| Compound | Symmetry | System | Theory | Remark | Result | lab value |
|---|---|---|---|---|---|---|
| Br4 Cu1 Ga1 | I-4 | tin-for-gallium substitution ($\mathrm{Sn_{Ga}}$), dopant: Sn, 12.5% | HSE06 | - | computed widest gap near the Fermi level 1.583 eV; computed gap between filled and empty levels 0.931 eV; net spin moment of the cell 1 μB; largest spin moment on one atom 0.201 μB | - |
| Fr1 H1 O1 | Cmc2$_1$ | sulfur-for-oxygen substitution ($\mathrm{S_{O}}$), dopant: S, 25% | PBEsol+SOC | - | computed widest gap near the Fermi level 1.402 eV; computed gap between filled and empty levels 1.402 eV | - |
| Pb8S3SeTe4 | R-3m | Ga substituting for Pb (next to 2 S, 1 Se and 3 Te), 1 in 16 | HSE06 | - | computed widest gap near the Fermi level 0.617 eV; computed gap between filled and empty levels 0.000 eV | - |
| alpha-PbO2-type SnO$_2$ | - | calcium-for-tin substitution ($\mathrm{Ca_{Sn}}$), 1 out of 8 | DD-RSH-CAM | doubtful | computed widest gap near the Fermi level 3.363 eV | SnO2 (Pbcn): band gap 3.74 eV (film, optical transmission) |
| Li2In2STe3 | C2 | neutral Te vacancy (site 2 of 2), 32-atom cell | evGW@r²SCAN | - | computed widest gap near the Fermi level 2.373 eV; computed gap between filled and empty levels 2.373 eV | - |
| M-type GdTaO$_4$ | C2/c | iridium-for-tantalum substitution ($\mathrm{Ir_{Ta}}$), 1 out of 4 | DD-RSH-CAM | doubtful | computed widest gap near the Fermi level 2.643 eV; computed gap between filled and empty levels 2.643 eV; net spin moment of the cell 26 μB; largest spin moment on one atom 6.926 μB | - |
| Ba1 Co1 O8 S2 | C2/m | neutral cobalt interstitial ($\mathrm{Co_{i}}$), 36-atom supercell | r²SCANh | doubtful | computed widest gap near the Fermi level 1.475 eV | - |
| stannite-type Cu$_2$CdSnSe$_4$ | - | sodium-for-copper substitution ($\mathrm{Na_{Cu}}$), 1 out of 8 | r²SCAN+rVV10 | - | computed widest gap near the Fermi level 0.528 eV; computed gap between filled and empty levels 0.000 eV | undoped Cu2CdSnSe4 (stannite, I-42m): band gap 0.9 eV (298 K) |
| Al1 Ga2 In1 P4 | Pmm2 | - | OFR2 | - | computed widest gap near the Fermi level 1.623 eV; computed gap between filled and empty levels 1.623 eV | - |
| Ga1 In7 S2 Se6 | P1 | - | r²SCAN+D3(BJ) | - | computed widest gap near the Fermi level 0.931 eV; computed gap between filled and empty levels 0.931 eV | - |
| ordered Cd$_{0.5}$Zn$_{0.5}$S | Pm | selenium-for-sulfur substitution ($\mathrm{Se_{S}}$) (site 4 of 8), 1 out of 16 | HSE06 | - | computed widest gap near the Fermi level 2.358 eV; computed gap between filled and empty levels 2.358 eV | - |
| Na2Li2NpO5 | Cm | Pb substituting for Na (site 1 of 2), 1 in 8 | DD-RSH-CAM | doubtful | computed widest gap near the Fermi level 3.939 eV; computed gap between filled and empty levels 3.939 eV | - |
| Ge2 Si4 Sn1 | Imm2 | - | GW (G₀W₀@r²SCAN) | - | computed widest gap near the Fermi level 0.536 eV; computed gap between filled and empty levels 0.536 eV | - |
| orthorhombic perovskite YInO$_3$ | - | antimony-for-indium substitution ($\mathrm{Sb_{In}}$), 1 out of 8 | HSE06 | - | computed widest gap near the Fermi level 2.573 eV; computed gap between filled and empty levels 2.573 eV | undoped YInO3 (P63cm): band gap 3.8 eV (powder, diffuse reflectance edge) |
| O5 Ta2 | Cmmm | arsenic-for-tantalum substitution ($\mathrm{As_{Ta}}$), 1 out of 12 | DD-RSH-CAM | - | computed widest gap near the Fermi level 4.847 eV; computed gap between filled and empty levels 4.847 eV | undoped O5 Ta2 (phase not stated): band gap 4.0 eV |
| Bi1 O1 S1 | I4/mmm | neutral vacant sulfur site ($\mathrm{Va_{S}}$), 30-atom supercell | LDA | - | computed widest gap near the Fermi level 0.448 eV; computed gap between filled and empty levels 0.448 eV | - |